Simulation summary

At the SevenNet-l3i5 (machine-learned potential) level, GaAl3BSb5 [R3m] shows a formation energy of 0.03 eV per atom. According to DFT-r2SCAN, HfAuIn [F-43m] has a calculated smallest direct gap of 1.042 eV. According to PET-OMat-S (machine-learned potential), C40 VSi2 [P6422] has a formation energy of -0.48 eV per atom. Experiment gives VSi2 (P6422) a formation enthalpy of -112 kJ/mol (give or take 0.021, by high-temperature calorimetry). According to DFT-r2SCAN, Sr2CaSe3 [P-3m1] has a formation energy of -2.35 eV per atom.